Simulation summary

Q: What does HSE06+D3 give for C$_6$H$_4$F$_8$N$_2$O$_6$ [P$\bar{1}$] (uniaxial strain ∥ [100]: -1%)?
A: The calculated minimum vertical band gap is 6.421 eV.

Task: estimate the HSE result for Ba$_3$Lu$_2$Se$_6$ [I4/mmm].
Answer: calculated minimum vertical band gap 1.996 eV

Q: What does PBE0 give for C3H9ClSn [P21/m]?
A: The calculated minimum vertical band gap is 6.790 eV.

Task: estimate the HSE result for MgHg$_2$Zn$_3$Se$_6$ [Pmm2].
Answer: calculated minimum vertical band gap 1.457 eV and median of the energy distribution of optical transitions 6.082 eV

Q: What does SCAN give for InAlPSb [P3m1]?
A: The calculated minimum vertical band gap is 0.408 eV.

Q: What does DSH give for CO$_2$ [P4$_2$/mnm] (at p = 1 GPa)?
A: The calculated minimum vertical band gap is 12.48 eV.

Q: What does MVS give for SbGaBr$_6$ [R$\bar{3}$]?
A: The calculated minimum vertical band gap is 2.218 eV.

Task: estimate the GGA-PBEsol result for CuZnAlSe3 [Cm].
Answer: calculated minimum vertical band gap 0.558 eV

Q: What does HSE give for CaGe2O5 [P-1]?
A: The calculated minimum vertical band gap is 4.605 eV, the orientationally averaged effective hole mass (harmonic average) is 2.617 m0 and the median of the energy distribution of optical transitions is 12.05 eV.

Task: estimate the r²SCAN result for Ge$_6$Si$_3$C [I$\bar{4}$m2] (remark: doubtful: the gap is so narrow that the bands may be crossed or inverted).
Answer: calculated minimum vertical band gap 0.067 eV

Q: What does rVV10 give for C$_6$I$_6$ [P2$_1$/c] (-2.25% (001) biaxial strain, out-of-plane dimension fixed)?
A: The calculated minimum vertical band gap is 1.172 eV.

Task: estimate the HSE result for K$_2$Au$_2$TiSe$_4$ [C222].
Answer: calculated minimum vertical band gap 2.231 eV and median of the energy distribution of optical transitions 5.470 eV

Task: estimate the HSE result for Cs$_2$LiRhF$_6$ [P$\bar{3}$m1] (uniaxial strain ∥ [11$\bar{2}$0]: +1%).
Answer: calculated minimum vertical band gap 4.798 eV

Task: estimate the HSE result for Ca$_2$CdTe$_3$ [Immm] (using the Ca$_2$MgTe$_3$ cell parameters).
Answer: calculated minimum vertical band gap 2.100 eV and orientationally averaged effective hole mass (harmonic average) 0.371 m0

Task: estimate the DSH result for SrZnO$_2$ [R$\bar{3}$m] (under biaxial strain of -2% in the (10$\bar{1}$0) plane).
Answer: calculated minimum vertical band gap 5.909 eV
Experiment gives SrZnO2 (Pnma) a band gap of 3.95 eV (nanostructure, optical absorption edge).

Task: estimate the HISS result for ZnTe [F-43m].
Answer: calculated minimum vertical band gap 2.655 eV and orientationally averaged effective hole mass (harmonic average) 0.242 m0
When ZnTe (F-43m) is measured, the band gap is 2.25 eV (sphalerite, at Γ) and the hole mass is 0.65 m_e (298 K).

Task: estimate the HSE result for Na$_2$CuAsO$_4$ [P1] (using the Ag$_2$CuAsO$_4$ cell parameters).
Answer: calculated minimum vertical band gap 2.260 eV

Q: What does HSE give for Zn$_2$HgS$_2$Te [I$\bar{4}$m2]?
A: The calculated minimum vertical band gap is 1.410 eV.

Task: estimate the mBJ result for Pb3ZnSe4 [R-3m].
Answer: calculated minimum vertical band gap 0.926 eV

Task: estimate the QSGW result for SnSi3O8 [Cmmm].
Answer: calculated minimum vertical band gap 7.098 eV

Q: What does DD-PBE0 give for CsNa$_2$NbSe$_4$ [I$\bar{4}$2m]?
A: The calculated minimum vertical band gap is 3.026 eV.

Q: What does evGW0@r2SCAN give for NaNbWO6 [P-421m] (-0.5% biaxial strain in the (001) plane)?
A: The calculated minimum vertical band gap is 4.185 eV.

Task: estimate the HSE result for CdZn5SSe5 [P3m1].
Answer: calculated minimum vertical band gap 2.300 eV

Q: What does DSH give for CsAlTe$_2$ [Immm]?
A: The calculated minimum vertical band gap is 3.620 eV.

Task: estimate the GGA-PBEsol result for HfGeSi$_2$O$_8$ [P3] (+1.6% (0001) biaxial strain, out-of-plane dimension fixed).
Answer: calculated minimum vertical band gap 4.516 eV

Q: What does r2SCAN+D3(BJ) give for C$_8$H$_{14}$O$_4$ [P1] (at p = 2 GPa)?
A: The calculated minimum vertical band gap is 5.564 eV.

Task: estimate the HSE06@PBE result for CaZn$_2$O$_3$ [P3m1] (at p = 12 GPa).
Answer: calculated minimum vertical band gap 3.180 eV

Task: estimate the HSE result for PdNb$_2$O$_6$ [C2/m] (remark: doubtful: a missing or small moment may come from starting with too little spin, or none).
Answer: calculated minimum vertical band gap 2.096 eV

Task: estimate the HSE result for SnSi$_5$ [Fmm2].
Answer: calculated minimum vertical band gap 0.691 eV

Q: What does HSE give for Sc$_2$VAsO$_8$ [I$\bar{4}$] (uniaxial strain ∥ [001]: -1%)?
A: The calculated minimum vertical band gap is 4.338 eV, the orientationally averaged effective hole mass (harmonic average) is 2.444 m0, the strain energy E$_s$ is 0.704 meV per atom and the uniaxial stress (tension positive) is -1.920 GPa.

Q: What does HSE give for Cu$_2$SiTe$_3$ [Cc]?
A: The calculated minimum vertical band gap is 1.063 eV.

Task: estimate the DFT-LDA result for C$_{14}$H$_8$S$_2$ [P2$_1$/c] (using the C$_{14}$H$_8$Se$_2$ cell parameters).
Answer: calculated minimum vertical band gap 2.616 eV
When unstrained C14H8S2 (P21/c) is measured, the optical gap is 3.25 eV (powder, absorption edge in diffuse reflectance).